seifertite (SiO2) (Pbcn) by PBE -> ΔH_f -2.53 eV atom⁻¹ [experimental value: SiO2 (α): formation enthalpy -910.7 kJ/mol (single crystal, 298.15 K, calorimetry)]
Co2Pd6Pt (Cmmm) by r²SCAN -> ΔH_f -0.05 eV atom⁻¹
RaZnSbAs (P4/nmm) by r²SCAN -> ΔH_f -0.76 eV atom⁻¹
Cs4Mn3V4O15 (R3) by r2SCAN+U -> ΔH_f -2.32 eV atom⁻¹
La2Bi (I4/mmm) by r²SCAN -> ΔH_f -0.92 eV atom⁻¹
Mn2TaMoO6 (R3) by r2SCAN+U -> ΔH_f -2.43 eV atom⁻¹
Sn6SiO8 (F-43m) by r²SCAN -> ΔH_f -1.67 eV atom⁻¹
Ca2SiB2O7 (P2_1) by HSE06 -> ΔH_f -2.92 eV atom⁻¹
Gd2LuAlS6 (P2_1/c) by r²SCAN -> ΔH_f -2.05 eV atom⁻¹
rhombohedral sodium hexafluoroarsenate (R-3) by r²SCAN -> ΔH_f -2.58 eV atom⁻¹
ReO(CN) (P3m1) by r²SCAN -> ΔH_f -0.05 eV atom⁻¹
CZTS (I-4) by r²SCAN -> ΔH_f -0.58 eV atom⁻¹ [experimental value: formation enthalpy -468 kJ/mol (at 298 K, by reaction calorimetry from simple sulphides)]